First-principles data

crystal & space group & case & experiment & functional & remark & result \\
\hline
RuCuZn$_{2}$ intermetallic & P4$_{2}$/mmc & - & - & MACE-MPA-0 (machine-learned potential) & - & shear modulus (Hill average) 44.12 GPa; Young's modulus (Hill average) 119.9 GPa; highest zone-centre vibration of the computed cell 232.8 cm⁻¹; energy relative to the Fm-3m order -37.89 meV/atom; Poisson's ratio (Hill average) 0.359 \\
vacancy-ordered double perovskite Rb$_{2}$SnCl$_{6}$ & - & using the Cs$_{2}$SnCl$_{6}$ cell parameters & - & GGA-PBEsol & - & shear modulus (Hill average) 4.87 GPa; Young's modulus (Hill average) 12.05 GPa; elastic constant C11 12.95 GPa; elastic constant C12 4.95 GPa; elastic constant C44 5.56 GPa \\
Ru$_{2}$VO$_{6}$ (ruthenium vanadium oxide) & P$\bar{4}$2$_{1}$m & - & - & SevenNet-l3i5 (machine-learned potential) & - & shear modulus (Hill average) 66.87 GPa; Young's modulus (Hill average) 181.9 GPa; Poisson's ratio (Hill average) 0.360 \\
Co$_{2}$NiGe (cobalt nickel germanide) & P4/mmm & - & - & MACE-MPA-0 (machine-learned potential) & doubtful: it relaxed to a cell whose proportions differ from the given one's by over 8% & shear modulus (Hill average) 75.37 GPa; Young's modulus (Hill average) 200.3 GPa; elastic constant C11 271.8 GPa; elastic constant C12 154.4 GPa; elastic constant C13 170.9 GPa; elastic constant C33 224.8 GPa \\
Ta$_{7}$Ag$_{6}$ intermetallic & R$\bar{3}$m & - & - & PET-OMAD-S (machine-learned potential) & - & shear modulus (Hill average) 60.04 GPa; Young's modulus (Hill average) 162.5 GPa; elastic constant C11 293.1 GPa; elastic constant C12 164.0 GPa; elastic constant C13 124.3 GPa; elastic constant C33 260.3 GPa \\
Ni$_{8}$Ag intermetallic & I4/mmm & - & - & EAM (force field) & - & shear modulus (Hill average) 64.31 GPa; Young's modulus (Hill average) 168.3 GPa; elastic constant C11 243.2 GPa; elastic constant C12 70.25 GPa; elastic constant C13 123.0 GPa; elastic constant C33 200.6 GPa \\
CO$_{2}$-III & Cmce & - & CO2 (Pa-3): Poisson's ratio 0.26 (80 K); CO2 (solid, Pa-3): Young's modulus 13.12 GPa (80 K) & HSE06+D3 & - & shear modulus (Hill average) 4.14 GPa; Young's modulus (Hill average) 10.16 GPa; energy relative to the Pnma structure -4.23 meV/atom; Poisson's ratio (Hill average) 0.226 \\
Mn$_{5}$Fe$_{4}$Ni intermetallic & P4/mmm & - & - & PET-OMat-S (machine-learned potential) & - & shear modulus (Hill average) 74.20 GPa; Young's modulus (Hill average) 194.0 GPa; elastic constant C11 221.6 GPa; elastic constant C12 146.5 GPa; elastic constant C13 139.7 GPa; elastic constant C33 212.8 GPa \\
YAu$_{4}$Ag$_{2}$ intermetallic & I4/mmm & - & - & PET-MAD-S 1.6 (machine-learned potential) & - & shear modulus (Hill average) 25.30 GPa; Young's modulus (Hill average) 70.44 GPa; elastic constant C11 145.3 GPa; elastic constant C12 99.82 GPa; elastic constant C13 78.44 GPa; elastic constant C33 177.4 GPa \\
Ni$_{3}$Co$_{2}$ intermetallic & C2/c & - & Co0.4Ni0.6 (alloy, Fm-3m): Young's modulus 199.07 GPa (film, electrodeposited) & MACE-MPA-0 (machine-learned potential) & - & shear modulus (Hill average) 100.4 GPa; Young's modulus (Hill average) 260.2 GPa; Poisson's ratio (Hill average) 0.295; longitudinal speed of sound in a polycrystal 6.223 km/s; transverse speed of sound in a polycrystal 3.353 km/s; elastic Debye temperature 502.2 K \\
NbPt intermetallic & P4/nmm & - & - & SevenNet-l3i5 (machine-learned potential) & - & shear modulus (Hill average) 26.21 GPa; Young's modulus (Hill average) 75.61 GPa; elastic constant C11 227.8 GPa; elastic constant C12 218.4 GPa; elastic constant C13 194.8 GPa; elastic constant C33 324.4 GPa \\
LaHBrI & P$\bar{3}$m1 & using the YHBrI cell parameters & - & r2SCAN+D3(BJ) & - & shear modulus (Hill average) 21.64 GPa; Young's modulus (Hill average) 56.11 GPa; elastic constant C11 116.3 GPa; elastic constant C12 39.40 GPa; elastic constant C13 19.66 GPa \\
SrPtSbAs & Cm & - & - & PET-OMAD-S (machine-learned potential) & - & shear modulus (Hill average) 21.44 GPa; Young's modulus (Hill average) 58.61 GPa; highest zone-centre vibration of the computed cell 213.4 cm⁻¹; energy relative to the Amm2 order 4.345 meV/atom; Poisson's ratio (Hill average) 0.367; longitudinal speed of sound in a polycrystal 3.511 km/s \\
CH$_{4}$N$_{2}$Te & P4/nmm & - & - & r2SCAN+D3(BJ) & - & shear modulus (Hill average) 9.06 GPa; Young's modulus (Hill average) 23.55 GPa; elastic constant C11 25.59 GPa; elastic constant C12 9.65 GPa; elastic constant C13 16.71 GPa \\
Mg2GeO4 & C2/m & - & Mg2GeO4 (olivine structure, Pnma): longitudinal speed of sound 7.4 km/s (polycrystal, bulk density 3.97 g/cm3), transverse speed of sound 4.4 km/s (polycrystal, bulk density 4.028 g/cm3); Mg2GeO4 (spinel, Fd-3m): shear modulus 110 GPa (single crystal, 298 K) & rigid-ion Morse (force field) & - & shear modulus (Hill average) 57.36 GPa; Young's modulus (Hill average) 151.9 GPa; Poisson's ratio (Hill average) 0.324; longitudinal speed of sound in a polycrystal 7.101 km/s; transverse speed of sound in a polycrystal 3.625 km/s; elastic Debye temperature 560.0 K \\
Mg$_{4}$STe$_{3}$ & P3m1 & - & - & PET-OMat-S (machine-learned potential) & - & shear modulus (Hill average) 12.05 GPa; Young's modulus (Hill average) 32.59 GPa; elastic constant C11 54.12 GPa; elastic constant C12 30.20 GPa; elastic constant C13 26.20 GPa; elastic constant C33 58.98 GPa \\
SnWS$_{4}$ (tin tungsten sulfide) & P$\bar{4}$m2 & - & - & PET-OMat-S (machine-learned potential) & - & shear modulus (Hill average) 29.77 GPa; Young's modulus (Hill average) 75.67 GPa; elastic constant C11 103.0 GPa; elastic constant C12 26.25 GPa; elastic constant C13 37.98 GPa; elastic constant C33 84.70 GPa \\
Pb$_{7}$SnTe$_{8}$ (lead tin telluride) & Fm$\bar{3}$m & - & - & GGA-PBEsol & - & shear modulus (Hill average) 27.75 GPa; Young's modulus (Hill average) 69.10 GPa; elastic constant C11 127.5 GPa; elastic constant C12 4.01 GPa; elastic constant C44 15.16 GPa; Poisson's ratio (Hill average) 0.245 \\
Cd$_{4}$ZnS$_{3}$Te$_{2}$ & Cm & - & - & MACE-MPA-0 (machine-learned potential) & - & shear modulus (Hill average) 15.80 GPa; Young's modulus (Hill average) 42.45 GPa; Poisson's ratio (Hill average) 0.343; longitudinal speed of sound in a polycrystal 3.635 km/s; transverse speed of sound in a polycrystal 1.776 km/s; elastic Debye temperature 193.9 K \\
Co$_{4}$Pd$_{4}$Ni intermetallic & I4/mmm & - & - & EAM (force field) & - & shear modulus (Hill average) 57.17 GPa; Young's modulus (Hill average) 155.2 GPa; elastic constant C11 276.2 GPa; elastic constant C12 110.4 GPa; elastic constant C13 161.3 GPa; elastic constant C33 214.8 GPa \\
Ba$_{4}$W$_{2}$SO$_{7}$ & C2/m & - & - & PET-MAD-S 1.6 (machine-learned potential) & - & shear modulus (Hill average) 46.88 GPa; Young's modulus (Hill average) 123.8 GPa; Poisson's ratio (Hill average) 0.320; longitudinal speed of sound in a polycrystal 4.860 km/s; transverse speed of sound in a polycrystal 2.501 km/s; elastic Debye temperature 325.6 K \\
HfCuIr2Co2Al2 & P-4m2 & - & - & MACE-MPA-0 (machine-learned potential) & - & shear modulus (Hill average) 77.04 GPa; Young's modulus (Hill average) 204.9 GPa; elastic constant C11 320.6 GPa; elastic constant C12 101.2 GPa; elastic constant C13 177.7 GPa; elastic constant C33 252.7 GPa \\
CoNi$_{3}$Mn$_{2}$ intermetallic & P3m1 & - & - & MACE-MPA-0 (machine-learned potential) & - & shear modulus (Hill average) 82.79 GPa; Young's modulus (Hill average) 214.3 GPa; elastic constant C11 311.9 GPa; elastic constant C12 124.8 GPa; elastic constant C13 81.18 GPa; elastic constant C33 361.8 GPa \\
MgCo$_{2}$AsP & Fmm2 & ordered, space group Fmm2 & - & PET-OMat-S (machine-learned potential) & - & shear modulus (Hill average) 43.02 GPa; Young's modulus (Hill average) 115.6 GPa; highest zone-centre vibration of the computed cell 394.9 cm⁻¹; energy relative to the I4mm order 1.123 meV/atom; Poisson's ratio (Hill average) 0.344; longitudinal speed of sound in a polycrystal 5.570 km/s \\
Y3Co2In3 & P-62m & - & - & SevenNet-l3i5 (machine-learned potential) & - & shear modulus (Hill average) 20.34 GPa; Young's modulus (Hill average) 55.59 GPa; elastic constant C11 103.0 GPa; elastic constant C12 63.64 GPa; elastic constant C13 58.85 GPa; elastic constant C33 72.50 GPa \\
Li$_{2}$CuBiS$_{4}$ (lithium copper bismuth sulfide) & Pc & - & - & PET-MAD-S 1.6 (machine-learned potential) & - & shear modulus (Hill average) 13.69 GPa; Young's modulus (Hill average) 36.64 GPa; Poisson's ratio (Hill average) 0.338; longitudinal speed of sound in a polycrystal 3.779 km/s; transverse speed of sound in a polycrystal 1.868 km/s; elastic Debye temperature 223.0 K \\
TiCr$_{2}$Ag$_{9}$ intermetallic & P4/mmm & using the TiCr$_{2}$Pt$_{9}$ cell parameters & - & MACE-MPA-0 (machine-learned potential) & - & shear modulus (Hill average) 52.72 GPa; Young's modulus (Hill average) 145.6 GPa; elastic constant C11 237.2 GPa; elastic constant C12 186.6 GPa; elastic constant C13 189.1 GPa; elastic constant C33 237.2 GPa \\
fcc Sn & - & - & Sn (I41/amd): Poisson's ratio 0.33 (293 K, annealed), transverse speed of sound 1.67 km/s (298 K); Sn (body-centred tetragonal, I41/amd): Young's modulus 55 GPa; Sn (tetragonal, I41/amd): shear modulus 18 GPa (298 K); Sn (white, I41/amd): longitudinal speed of sound 3.3 km/s (298 K) & GFN1-xTB (tight binding) & - & shear modulus (Hill average) 78.57 GPa; Young's modulus (Hill average) 206.4 GPa; energy relative to the I4/mmm structure -89.79 meV/atom; Poisson's ratio (Hill average) 0.314; longitudinal speed of sound in a polycrystal 5.438 km/s; transverse speed of sound in a polycrystal 2.834 km/s \\
Hg$_{2}$Sn$_{2}$AsSb$_{3}$ & C2 & - & - & PET-OMAD-S (machine-learned potential) & - & shear modulus (Hill average) 18.42 GPa; Young's modulus (Hill average) 48.57 GPa; Poisson's ratio (Hill average) 0.319; longitudinal speed of sound in a polycrystal 3.171 km/s; transverse speed of sound in a polycrystal 1.636 km/s; elastic Debye temperature 170.8 K \\
Ba$_{2}$PdNiSb$_{2}$ (barium palladium nickel antimonide) & P$\bar{6}$m2 & - & - & MACE-MPA-0 (machine-learned potential) & - & shear modulus (Hill average) 20.99 GPa; Young's modulus (Hill average) 55.09 GPa; elastic constant C11 95.40 GPa; elastic constant C12 58.44 GPa; elastic constant C13 25.56 GPa; elastic constant C33 58.70 GPa \\
Ni$_{2}$In intermetallic & Fd$\bar{3}$m & - & - & PET-OMat-S (machine-learned potential) & - & shear modulus (Hill average) 37.11 GPa; Young's modulus (Hill average) 101.9 GPa; energy relative to the P63/mmc structure -21.07 meV/atom; Poisson's ratio (Hill average) 0.372; longitudinal speed of sound in a polycrystal 4.461 km/s; transverse speed of sound in a polycrystal 2.010 km/s \\
MoCoSi & Pnma & - & - & PET-OMat-S (machine-learned potential) & - & shear modulus (Hill average) 114.4 GPa; Young's modulus (Hill average) 294.7 GPa; Poisson's ratio (Hill average) 0.288; longitudinal speed of sound in a polycrystal 6.917 km/s; transverse speed of sound in a polycrystal 3.773 km/s; elastic Debye temperature 538.3 K \\